Computed values

TiO2 in P3121 | r²SCAN | wavenumber of the lowest-lying optical phonon at the Brillouin zone centre (negative if imaginary): 85.44 cm⁻¹
CdMn$_{2}$ZnTe$_{4}$ in Cm | MACE-MPA-0 (machine-learned potential) | G$_{VRH}$: 13.31 GPa | polycrystalline Young's modulus (Hill): 35.83 GPa
Heusler Co$_{2}$MnGa | PBE | N(E) within ~0.2 eV of E$_{F}$: 0.589 states/eV per atom | mean magnitude of the group velocity on the Fermi surface: 2.017 10⁵ m/s | spin polarisation near the Fermi level: 68.17 % | maximum atom-resolved spin moment: 2.740 μ_B; vs experimental value: ordered moment 3 μB (L21, for Mn)
Zr5TiN6 in C2/m | LDA | N(E) within ~0.4 eV of E$_{F}$: 0.348 states/eV per atom
Al$_{4}$PAs$_{3}$ in Cm | PW91 | wavenumber of the lowest-lying optical phonon at the Brillouin zone centre (negative if imaginary): 78.82 cm⁻¹
CaZnRh$_{4}$O$_{8}$ in F-43m | PBE | mass density: 6.298 g cm⁻³ | average distance from each atom to its closest neighbor: 2.067 Å | a: 8.795 Å | mean distance d$_{avg}$ of the 4 nearest atoms from the Ca site: 2.192 Å
chalcopyrite magnesium silicon arsenide | PBE (remark: without LO-TO splitting) | top zone-centre optical mode: 377 cm⁻¹
Sr$_{2}$MnReSb$_{4}$ in I-4m2 | PBE | net spin moment: 0.34 μB per atom
In2TeO3 in Pma2 | rev-vdW-DF2 | mass density: 5.251 g cm⁻³ | average distance from each atom to its closest neighbor: 2.102 Å | a: 10.94 Å | unit-cell parameter b: 6.557 Å | c: 3.573 Å | mean distance d$_{avg}$ of the 6 nearest atoms from the In site: 2.885 Å
Sb in Im-3m | LDA | incompressibility: 70 GPa; vs experimental value: Sb (rhombohedral, R-3m): bulk modulus 38.2 GPa
Cd3S2Se in P2/m | PBEsol | cell volume per atom: 20.5 Å^3/atom
alpha-silicon nitride, +0.8% uniaxial deformation along [0001] | GFN1-xTB (tight binding) | cell volume per atom: 11.5 Å^3/atom; vs experimental value: unstrained Si3N4 (P31c): volume 10.49 Å³/atom (diffraction)
Li4AuInGe2 in R-3m | revPBE (remark: doubtful: it includes the strain energy of another functional's geometry) | E$_{form}$: -0.30 eV atom⁻¹
AuAgHg$_{2}$ in Pmm2 | PBEsol | total density of states (TDOS) at E$_{F}$: 0.336 states/eV per atom
InGaN2 in P3m1, at 3 GPa | PBEsol | wavenumber of the lowest-lying optical phonon at the Brillouin zone centre (negative if imaginary): 104.0 cm⁻¹
cubic strontium titanium oxide, ε = +2.4% along [110], all other strain components zero | GW (G0W0@LDA) | calculated band gap: 3.24 eV; vs experimental value: unstrained SrTiO3 (perovskite, Pm-3m): band gap 3.25 eV (indirect)